Task: estimate the MS-B86bl result for Sn2TaSe4Te2 (space group C2/m) (+1% biaxial strain in the (001) plane, other dimensions held).
Answer: density of states within about 0.2 eV of the Fermi level 0.484 states/eV per atom

Task: estimate the GAM result for As1 Ca3 F3 (space group P2_1/m, #11) (remark: doubtful: it includes the strain energy of another functional's geometry).
Answer: formation energy -2.61 eV/atom

Task: estimate the WC result for Li2SnO3 (space group Cmmm).
Answer: elastic Debye temperature 413.0 K

Q: What does r²SCAN+SOC give for CaPdAlSi2 (space group I-4m2) (+3.6% biaxial strain in the (100) plane)?
A: The volume is 18.4 Å³/atom.

Q: What does HSE06 give for Na4 S1 Se3 Sn2 Te2 (space group P1, #1)?
A: The theoretical band gap is 2.49 eV.

Task: estimate the PET-OMAD-S (machine-learned potential) result for C1 N1 Nb2 Ta2 (space group Pm, #6).
Answer: lowest optical phonon at the zone centre (negative if imaginary) 116.8 cm⁻¹

Task: estimate the SCAN+rVV10 result for C1 Se2 (space group Cmce, #64) (pressurized to 1.5 GPa).
Answer: volume 24.9 Å³/atom

Q: What does r2SCAN give for Ta2O5 (space group Pmmn) (+1.5% uniaxial strain along [010])?
A: The lowest optical phonon at the zone centre (negative if imaginary) is 26.72 cm⁻¹, the mean lattice thermal conductivity at 300 K is 11.70 W/(m K) and the mean lattice thermal conductivity at 300 K with a single isotope of each element is 11.70 W/(m K).
Measurements on Ta2O5 (phase not stated) find a thermal conductivity of 0.2 W/(m K) (thin film coating, photothermal displacement).

Task: estimate the HSE06 result for Hg5 S3 Te2 (space group Imm2, #44) (remark: doubtful: it includes the strain energy of another functional's geometry).
Answer: formation energy -0.24 eV/atom

Task: estimate the rVV10 result for H2 Si1 Te1 (space group Cm, #8).
Answer: density 2.841 g/cm³, mean distance to the nearest neighbour 1.734 Å, lattice constant a 6.727 Å, lattice constant b 3.879 Å, β of the conventional cell 109.2 ° and mean distance from the Te site to its 3 nearest neighbours 2.717 Å

Task: estimate the r2SCAN result for MgCuIn (space group F-43m).
Answer: resistivity at 300 K 4.9 μΩ cm

Task: estimate the r2SCAN result for Au1 Cd2 Zr1 (space group P4/mmm, #123).
Answer: density of states within about 0.2 eV of the Fermi level 0.761 states/eV per atom and mean Fermi velocity 4.713 10⁵ m/s

Task: estimate the HSE06 result for NbGe2 (space group I4/mmm) (remark: doubtful: it includes the strain energy of another functional's geometry).
Answer: formation energy -0.32 eV/atom
Experimentally, NbGe2 (P6222) has a formation enthalpy of -20.8 kcal/mol (298 K).

Q: What does HSE06 give for SrAg2 (space group C2/m)?
A: The volume is 26.5 Å³/atom.
In experiments on SrAg2 (Imma), the volume is 25.57 Å³/atom (diffraction).

Task: estimate the PET-OMat-S (machine-learned potential) result for Mo4 Nb3 Ta1 (space group Pmmm, #47) (-0.8% strain applied along the [010] axis).
Answer: energy relative to the unstrained cell 0.469 meV/atom and uniaxial stress, positive in tension -1.075 GPa

Q: What does HSE06 give for Hf2ZrN (space group Cmmm) (+2.4% uniaxial strain along [010]) (remark: without LO-TO splitting)?
A: The highest zone-center phonon is 625 cm-1.

Task: estimate the HSE06 result for Ag1 Au4 (space group C2/m, #12).
Answer: theoretical band gap 0.00 eV

Q: What does HSE03 give for Ag1 Co2 Cu1 O4 (space group P-6m2, #187) (with the lattice vectors of AgCuFe2O4)?
A: The theoretical smallest direct gap is 2.734 eV.

Task: estimate the HSE06 result for NaLiSn2I6 (space group R3).
Answer: lowest optical phonon at the zone centre (negative if imaginary) 30.12 cm⁻¹

Q: What does PET-MAD-S 1.6 (machine-learned potential) give for HgInPS (space group R3m)?
A: The elastic constant C44 is 20.67 GPa, the Poisson's ratio (Hill average) is 0.329, the longitudinal speed of sound in a polycrystal is 3.863 km/s, the transverse speed of sound in a polycrystal is 1.951 km/s and the elastic Debye temperature is 220.4 K.

Q: What does HSE06 give for Cd1 Mn2 O6 Zr1 (space group R3, #146)?
A: The largest spin moment on one atom is 4.321 μB.

Task: estimate the WC result for CaCu4In (space group F-43m) (+0.75% uniaxial strain along [001]).
Answer: theoretical band gap 0.00 eV

Q: What does r2SCAN give for Au2 S1 Sn1 Te3 Zn1 (space group Cm, #8)?
A: The volume is 29.0 Å³/atom.

Task: estimate the MACE-MPA-0 (machine-learned potential) result for Gd3 N1 Sc1 (space group Pm-3m, #221) (remark: without LO-TO splitting).
Answer: highest zone-center phonon 239 cm-1

Task: estimate the r2SCAN result for Al3 Ga1 La1 (space group I4mm, #107).
Answer: volume 20.7 Å³/atom

Task: estimate the rSCAN result for Al1 As1 Ga3 Sb3 (space group Pmm2, #25).
Answer: electron effective mass 0.13 m_e

Task: estimate the r2SCAN result for Ag1 Pd4 Pt4 (space group I4/mmm, #139).
Answer: density of states within about 0.4 eV of the Fermi level 1.352 states/eV per atom, highest zone-centre vibration of the computed cell 189.5 cm⁻¹ and energy of mixing from Pt8Ag and Pd8Ag in the I4/mmm structure -23.71 meV/atom

Q: What does rVV10 give for Hf2 S1 Sn1 Te5 (space group Cm, #8)?
A: The volume is 31.5 Å³/atom.

Q: What does PET-OMat-S (machine-learned potential) give for Ba2Rh (space group P63mc)?
A: The volume is 44.8 Å³/atom.

Task: estimate the LDA result for Ga1 Ir2 Sc3 (space group P4/mmm, #123).
Answer: formation energy -0.94 eV/atom

Task: estimate the r2SCAN result for Br2 I2 In2 Pb1 (space group C2/m, #12).
Answer: hole mass (harmonic mean over directions) 0.639 m_e, shear modulus (Hill average) 5.52 GPa, Young's modulus (Hill average) 14.72 GPa, Poisson's ratio (Hill average) 0.334 and longitudinal speed of sound in a polycrystal 2.070 km/s

Q: What does LDA give for Al1 Ni6 Si1 (space group P4/mmm, #123)?
A: The magnetic moment is 0.00 μB/atom.